Compound & Functional & Calculated Vickers hardness (empirical relation) [GPa] & Longitudinal acoustic velocity (polycrystalline average) [km s⁻¹] & Speed of sound (shear waves, polycrystal) [km s⁻¹] & Debye temperature from elastic wave velocities [K] & observed \\
\hline
zinc-blende GaSb & MACE-MPA-0 (machine-learned potential) & 3.823 & 3.943 & 2.180 & 233.1 & Knoop hardness = 4.41 GPa, longitudinal speed of sound = 4.26 km/s (298 K), transverse speed of sound = 2.52 km/s, Debye temperature = 274 K (zincblende, 200 K, calorimetric) \\